{"formula": "orthorhombic V2Na2Br5Cl", "sg": "Amm2", "xc": "HISS", "remark": "not the ground state", "largest local spin magnetic moment μ_spin [μ_B]": 2.664}
{"formula": "trigonal PtVHfS6", "sg": "P3m1", "case": "fixed HfNbPtS6 cell", "xc": "HSE06", "largest local spin magnetic moment μ_spin [μ_B]": 1.165}
{"formula": "ScFeB2O6", "sg": "R-3", "xc": "mTASK", "remark": "not the ground state", "largest local spin magnetic moment μ_spin [μ_B]": 4.349}
{"formula": "orthorhombic CoSiO3 (cobalt(II) metasilicate)", "sg": "Pmma", "xc": "LDA", "largest local spin magnetic moment μ_spin [μ_B]": 2.425}
{"formula": "rhombohedral PtNiO3", "sg": "R-3", "xc": "PBEsol", "largest local spin magnetic moment μ_spin [μ_B]": 1.385}
{"formula": "triclinic RuLaBa2O6", "sg": "P-1", "case": "external pressure of 8 GPa", "xc": "PBEsol", "remark": "not the ground state", "largest local spin magnetic moment μ_spin [μ_B]": 1.635, "measured": "RuLaBa2O6 (P-1) at ambient pressure: ordered moment 1.96 μB (powder, for Ru, neutron diffraction)"}
{"formula": "tetragonal Zn3MnTe4", "sg": "P-42m", "xc": "LDA", "largest local spin magnetic moment μ_spin [μ_B]": 4.011}
{"formula": "orthorhombic MnCu2SiSe2Te2", "sg": "Fmm2", "xc": "PBEsol+SOC", "largest local spin magnetic moment μ_spin [μ_B]": 4.202, "maximum on-site orbital magnetic moment (absolute value) [μ_B]": 0.029}
{"formula": "CrPb2", "sg": "P6422", "xc": "HSE06", "largest local spin magnetic moment μ_spin [μ_B]": 4.231}
{"formula": "rhombohedral KIrF6 (potassium hexafluoroiridate(V))", "sg": "R-3m", "xc": "HSE06", "largest local spin magnetic moment μ_spin [μ_B]": 1.124}
{"formula": "tetragonal In4TiSc3", "sg": "I4/mmm", "case": "fixed LuSc3In4 cell", "xc": "PBEsol", "remark": "doubtful: two programs disagree under PBEsol", "largest local spin magnetic moment μ_spin [μ_B]": 1.067}
{"formula": "rhombohedral ScFeF6", "sg": "R-3", "xc": "r²SCANh", "largest local spin magnetic moment μ_spin [μ_B]": 4.267}